Ba2UO2(PO4)2 (C2/m): calculated and measured properties

### Volume
| source | value | notes |
|---|---|---|
| PET-MAD-S 1.6 (machine-learned potential) | 15.59 Å³/atom | calculated |
| LDA+U | 14.75 Å³/atom | calculated |
| DFT-PBE | 16.32 Å³/atom | calculated |
| r2SCAN+D3(BJ)-ATM | 15.47 Å³/atom | calculated |
| DFT-r2SCAN | 15.68 Å³/atom | calculated |
| MACE-MPA-0 (machine-learned potential) | 16.41 Å³/atom | calculated |
| DFT-HSE06 | 15.89 Å³/atom | calculated |
| DFT-PBEsol | 15.42 Å³/atom | calculated |
| HISS | 15.66 Å³/atom | calculated |
| expt. | 15.35 Å³/atom | 293 K, diffraction |